| Crystal | Symmetry | Functional | Net magnetic moment [μB per atom] | lab value |
|---|---|---|---|---|
| VFe4Ni3 | Immm, #71 | r2SCAN meta-GGA | 1.36 | - |
| Cr4Al11 | P-1 | r2SCAN meta-GGA | 0.00 | - |
| MgPd14Ag | Amm2, #38 | r2SCAN meta-GGA | 0.25 | - |
| Rh5CuZn4 | P4/mmm, #123 | r2SCAN meta-GGA | 0.10 | - |
| YFe4Ge6 | I-42m, #121 | r2SCAN meta-GGA | 0.00 | - |
| Y8Ni | P-62m, #189 | r2SCAN meta-GGA | 0.00 | - |
| TlPbUBr6 | P-31c, #163 | r²SCAN+U | 0.33 | - |
| TlCuCrCl6 | C2 | r²SCAN+U+rVV10 | 0.00 | - |
| YMn2Si2C | P4/mmm | r2SCAN meta-GGA | 0.00 | - |
| Y2ZnSi | P21/m, #11 | r2SCAN meta-GGA | 0.16 | - |
| Rh2CoSb | I4/mmm | r2SCAN meta-GGA | 0.55 | saturation moment per atom 0.65 μB (tetragonal D0_22 Heusler, single crystal, 2 K, magnetometry) |
| AuCu3-type UIn3 | - | r2SCAN meta-GGA | 0.00 | - |
| AlVO3 | P1, #1 | r²SCAN+U | 0.00 | - |
| WCr4Pt | F-43m, #216 | r2SCAN meta-GGA | 0.00 | - |
| Fe9Rh3B4 | Pm, #6 | r2SCAN meta-GGA | 1.51 | - |
| Co3Ni2Ir6 | P-1, #2 | r2SCAN meta-GGA | 0.00 | - |